1. Ga<sub>6</sub>PAs<sub>3</sub>Sb<sub>2</sub> (P3m1, trigonal): HSE06 calculated min. direct gap 0.156 eV
2. BeGaAlTe<sub>4</sub> (I-4, tetragonal), -0.8% equibiaxial strain in (001): evGW0@r2SCAN calculated min. direct gap 2.634 eV
3. CaZrN<sub>2</sub> (R-3m, rhombohedral), external pressure of 4 GPa: M06-SX calculated min. direct gap 2.396 eV
4. NbRhPb (F-43m, cubic), in the unit cell of NbRhSn: PBEsol calculated min. direct gap 1.039 eV
5. Cs3RbS2 (P-4m2), at 0.5 GPa: HSE06 calculated min. direct gap 2.935 eV
6. MgPbSeS (P1): rMS-RPBEl calculated min. direct gap 2.039 eV
7. Fr<sub>4</sub>Au<sub>4</sub>Se<sub>3</sub>S (Imm2, orthorhombic), external pressure of 1.5 GPa: HSE06 calculated min. direct gap 2.759 eV
8. TeSe<sub>3</sub>O<sub>8</sub> (Ama2, orthorhombic), under uniaxial strain of -3% in the [010] direction: LDA calculated min. direct gap 3.284 eV
9. WTe2 (R3m), -1.5% biaxial strain in the (0001) plane: rev-vdW-DF2 calculated min. direct gap 1.244 eV
10. Ba<sub>2</sub>GaTaO<sub>6</sub> (Fm-3m, cubic): DD-r2SCANH calculated min. direct gap 6.379 eV
11. zinc-blende BAs, external pressure of 3 GPa: DSH calculated min. direct gap 4.243 eV [lab value: BAs (zinc blende, F-43m) at ambient pressure: smallest direct gap 4.12 eV (300 K, spectroscopic ellipsometry)]
12. HfZrS<sub>3</sub>Te (Cm, monoclinic), +1.5% equibiaxial strain in (100): r2SCAN+D3(BJ) calculated min. direct gap 0.490 eV
13. K<sub>3</sub>TaS<sub>4</sub> (I-43m, cubic): DD-RSH-CAM calculated min. direct gap 4.643 eV
14. K<sub>2</sub>AgSbO<sub>4</sub> (I-4, tetragonal), in the unit cell of K<sub>2</sub>NaSbO<sub>4</sub>: DSH calculated min. direct gap 4.309 eV
15. BaSiF<sub>6</sub> (R-3m, rhombohedral): DSH calculated min. direct gap 13.86 eV
16. Sr<sub>2</sub>La<sub>2</sub>O<sub>2</sub>S<sub>3</sub> (C2/m, monoclinic): HISS calculated min. direct gap 3.794 eV
17. HgZn<sub>2</sub>SeTe<sub>2</sub> (P3m1, trigonal): r2SCAN+D3(BJ) (remark: doubtful: the gap is so narrow that the bands may be crossed or inverted) calculated min. direct gap 0.119 eV
18. PdTl<sub>2</sub>F<sub>6</sub> (Fm-3m, cubic), under uniaxial strain of -0.75% in the [110] direction: PBEsol calculated min. direct gap 1.607 eV
19. ScIn<sub>3</sub>AlN<sub>5</sub> (R3m, rhombohedral): MN15-L calculated min. direct gap 0.664 eV
20. Mg2Si (Fm-3m), +3% biaxial strain in the (110) plane, other dimensions held: r2SCAN0 calculated min. direct gap 2.985 eV [lab value: unstrained Mg2Si (Fm-3m): smallest direct gap 2.17 eV (roughly, at 77 K, by reflectivity)]
21. TaFeIrZn (F-43m): MS-B86bl (remark: doubtful: the gap is so narrow that the bands may be crossed or inverted) calculated min. direct gap 0.169 eV
22. Ga<sub>8</sub>TeSe<sub>7</sub> (P3m1, trigonal), under uniaxial strain of -0.75% in the [11-20] direction: GLLB-SC calculated min. direct gap 1.124 eV
23. MoN<sub>2</sub> (P-6m2, hexagonal), -2% equibiaxial strain in (0001): rVV10 calculated min. direct gap 1.168 eV
24. LuSbO<sub>4</sub> (I4<sub>1</sub>/a, tetragonal): HSE06 calculated min. direct gap 4.201 eV